DFT results

Compound	Space group	Theory	Remark	Result	observed
PrAl3C3	P-6m2	HSE	4f levels left out	theoretical E_g^dir 1.36 eV; theoretical band gap including spin-orbit coupling 0.55 eV	-
rhombohedral ReSb5O28S4	R3, #146	HSE	-	theoretical E_g^dir 3.10 eV; theoretical band gap including spin-orbit coupling 2.84 eV	-
monoclinic HgAgLaCaO4	P2/m, #10	HSE	-	theoretical E_g^dir 3.77 eV; theoretical band gap including spin-orbit coupling 3.56 eV	-
MgSnAs2	P-4m2	HSE06+D3	-	theoretical E_g^dir 0.83 eV; theoretical density 4.62 g cm⁻³	-
orthorhombic Be13C5N2	Pnnm, #58	HSE	-	theoretical E_g^dir 2.20 eV	-
tetragonal SnSi7	I-42m, #121	HSE	-	theoretical E_g^dir 1.15 eV; theoretical band gap including spin-orbit coupling 0.94 eV	-
monoclinic W2Ti3O12	C2/m, #12	r²SCAN+U	-	theoretical E_g^dir 1.17 eV	-
spinel MgSc2Se4	Fd-3m	HSE	-	theoretical E_g^dir 2.03 eV; theoretical band gap including spin-orbit coupling 1.87 eV	band gap = 2.3 eV (powder, optical absorption), optical gap = 2.3 eV (a weak edge, below a stronger one near 2.8 eV, at 295 K, from a Tauc plot of absorption, on a powder)
orthorhombic WO3	Pnma, #62	r²SCAN+rVV10	-	theoretical E_g^dir 2.63 eV	WO3 (P21/c): smallest direct gap = 3.5 eV (direct optical gap, photoelectrochemical)
Li3AlGeSe5	Pna21	HSE	-	theoretical E_g^dir 3.04 eV; theoretical band gap including spin-orbit coupling 2.77 eV	-
tetragonal WLu2O6	P42/mnm, #136	r²SCANh	-	theoretical E_g^dir 3.97 eV; theoretical density 9.02 g cm⁻³; ΔE vs. competing phases 73 meV per atom	-
orthorhombic CoHPO3·H2O	Pnma, #62	r²SCAN+U+rVV10	-	theoretical E_g^dir 3.55 eV	-
cubic Be3ZnSe4	P-43m, #215	HSE	-	theoretical E_g^dir 3.56 eV; theoretical band gap including spin-orbit coupling 3.41 eV; theoretical density 4.58 g cm⁻³; ΔE vs. competing phases 31 meV per atom	-
tetragonal Zn13K2Se14	P-4m2, #115	HSE	-	theoretical E_g^dir 2.24 eV	-
Mg2CdS3	P-3m1	HSE	-	theoretical E_g^dir 3.02 eV	-
KGaTe2	I4/mcm	HSE	-	theoretical E_g^dir 1.64 eV; theoretical band gap including spin-orbit coupling 1.20 eV	-